Simulation summary

HgZn3S4 (P3m1), +1% biaxial strain in the (0001) plane
functional: r2SCAN
remark: without LO-TO splitting
highest zone-center phonon: 336 cm⁻¹

B1 indium nitride, -1.6% biaxial strain parallel to (001)
functional: PBEsol
remark: without LO-TO splitting
highest zone-center phonon: 333 cm⁻¹
experimental value: InN (F-43m): highest zone-centre phonon 457 cm⁻¹ (film, Raman scattering)

Al2NiAu (P3m1, trigonal)
functional: PET-OMat-S (machine-learned potential)
remark: without LO-TO splitting
highest zone-center phonon: 367 cm⁻¹

C24H12B2N4S4 (P-1, triclinic), at 0.5 GPa
functional: r²SCAN+D3(BJ)
remark: without LO-TO splitting
highest zone-center phonon: 3219 cm⁻¹

Sr2PtH4 (I4/mmm)
functional: PBEsol
remark: without LO-TO splitting
highest zone-center phonon: 1988 cm⁻¹

Cu3Mo4 (Fmmm, orthorhombic)
functional: EAM (force field)
remark: doubtful: it relaxed to a cell whose proportions differ from the given one's by over 8%; without LO-TO splitting
highest zone-center phonon: 260 cm⁻¹

C4HClN2S2 (P21/c, monoclinic), at 1 GPa
functional: PET-OMat-S+D3(BJ) (machine-learned potential)
remark: without LO-TO splitting
highest zone-center phonon: 3104 cm⁻¹

FeWV (P4/nmm, tetragonal)
functional: MACE-MPA-0 (machine-learned potential)
remark: without LO-TO splitting
highest zone-center phonon: 256 cm⁻¹

dicobalt boride (Co2B) (P63/mmc, hexagonal)
functional: PBEsol
remark: without LO-TO splitting
highest zone-center phonon: 696 cm⁻¹

Cu3Ru2Y (P6/mmm, hexagonal)
functional: PBEsol
remark: without LO-TO splitting
highest zone-center phonon: 305 cm⁻¹

PtNi3Ca8 (Pm, monoclinic)
functional: PET-OMat-S (machine-learned potential)
remark: without LO-TO splitting
highest zone-center phonon: 202 cm⁻¹

P2O2Te (I4/mmm, tetragonal)
functional: PBEsol
remark: without LO-TO splitting
highest zone-center phonon: 427 cm⁻¹

cubic sodium niobate, at 8 GPa
functional: r2SCAN
remark: without LO-TO splitting
highest zone-center phonon: 593 cm⁻¹

Cu5Ag4Co3 (P3m1, trigonal)
functional: PBEsol
remark: without LO-TO splitting
highest zone-center phonon: 305 cm⁻¹

Ga2Ni4LuLa (P-6m2, hexagonal)
functional: PBEsol
remark: without LO-TO splitting
highest zone-center phonon: 251 cm⁻¹

SnPb2HgS4 (C2/m, monoclinic)
functional: PBEsol
remark: without LO-TO splitting
highest zone-center phonon: 234 cm⁻¹